Computed values

Calculations on monoclinic HgMnFeO$_{4}$ in Pc, no. 7 with PBE+U yield a volume of 12.3 Å³/atom. With PET-OMat-S (machine-learned potential), we obtain for tetragonal RuNiSi$_{2}$ in P4/mmm, no. 123 (at 1.5 gigapascals) a volume of 11.9 Å³/atom. Calculations on α-quartz SiO$_{2}$ (under biaxial strain of +1.6% in the (0001) plane) with non-SCC DFTB (tight binding) yield a volume of 12.7 Å³/atom. Measurements on unstrained SiO2 (P3221) find a volume of 12.56 Å³/atom (298 K, diffraction). With PBEsol, we obtain for TiMoSi4 in F222 a volume of 13.5 Å³/atom. Calculations on tetragonal Mg$_{3}$SSe$_{2}$ in I$\bar{4}$m2, no. 119 with optB88-vdW yield a volume of 25.8 Å³/atom. With PET-OMAD-S (machine-learned potential), we obtain for hexagonal ordered Zr$_{0.5}$Ti$_{0.5}$C in P$\bar{6}$m2, no. 187 a volume of 11.3 Å³/atom. Calculations on hexagonal Mn$_{3}$Ni$_{3}$SbP$_{2}$ in P$\bar{6}$, no. 174 with SevenNet-l3i5 (machine-learned potential) yield a volume of 12.6 Å³/atom. With r²SCAN, we obtain for hexagonal Pt$_{2}$Bi$_{3}$ in P6$_{3}$/mmc, no. 194 a volume of 25.0 Å³/atom. With r²SCAN, we obtain for ilmenite-type MnGeO$_{3}$ a volume of 10.4 Å³/atom. As measured, MnGeO3 (Pbca) has a volume of 12.20 Å³/atom (diffraction). With PBEsol, we obtain for trigonal Mg$_{3}$CdZn$_{2}$O$_{6}$ in P3m1, no. 156 (at 5 gigapascals) a volume of 9.8 Å³/atom. With r2SCAN+rVV10, we obtain for orthorhombic TiMoCo in Ima2, no. 46 (under biaxial strain of -1.2% in the (100) plane) a volume of 13.7 Å³/atom. Calculations on orthorhombic WTiS$_{4}$ in Imma, no. 74 (at 5 gigapascals) with PET-MAD-S 1.6 (machine-learned potential) yield a volume of 17.2 Å³/atom. Calculations on monoclinic Bi$_{2}$FeAlO$_{6}$ in C2/m, no. 12 (at 4 gigapascals) with AM05 yield a volume of 10.8 Å³/atom. With r²SCAN, we obtain for beta′-AgZn in Pm-3m (+2% uniaxial strain along [111]) a volume of 15.7 Å³/atom. Measurements on unstrained AgZn (Pm-3m) find a volume of 15.72 Å³/atom (diffraction). Calculations on Sr2OS in R-3m with PBEsol yield a volume of 21.4 Å³/atom. Calculations on hexagonal WPCl in P$\bar{6}$m2, no. 187 with LDA yield a volume of 16.4 Å³/atom.